We ran GGA-PBE on the (11$\bar{2}$0) facet of AgYF$_4$ [#166] (6.0 Å thick film) and found that its computed smallest direct gap is 2.559 eV.

We ran HSE06@PBE on the (010) facet of ordered Ga$_{0.75}$Al$_{0.25}$N [#8] (4.8 Å thick film) and found that its computed smallest direct gap is 2.552 eV. In experiments on Ga0.75Al0.25N (alloy, P63mc), the band gap is 3.95 eV (film, 106 nm, 300 K, spectroscopic ellipsometry).

When the (110) facet of ZnO (zinc(II) oxide) [#216] (8.1 Å thick film) is calculated with HSE06@PBE, the computed smallest direct gap is 2.883 eV. When bulk ZnO (zinc blende, F-43m) is measured, the band gap is 3.27 eV.

When the (11$\bar{2}$0) facet of wurtzite magnesia (8.3 Å thick film) is calculated with HSE06, the computed smallest direct gap is 4.558 eV. In the lab, bulk MgO (rock-salt, Fm-3m) shows a band gap of 7.8 eV (approximate).

We ran GGA-PBEsol on the (010) facet of Zn$_3$CaO$_4$ [#38] (11.8 Å thick film) (remark: doubtful: the cells may differ in a second way, such as a distortion that only some of them made, so their differences needn't come from the stated change) and found that its computed smallest direct gap is 1.431 eV.

When the (11-20) surface of GaAlNP [P3m1] (3.5 Å film) is calculated with GGA-PBEsol, the computed smallest direct gap is 2.520 eV.

When ordered In$_{0.5}$Ga$_{0.5}$Se [#186] is calculated with PBE+D3(BJ), the computed smallest direct gap is 0.428 eV.

When the (100) surface of SnHfO4 [Cmmm] (10.2 Å film) is calculated with LAK, the computed smallest direct gap is 1.875 eV.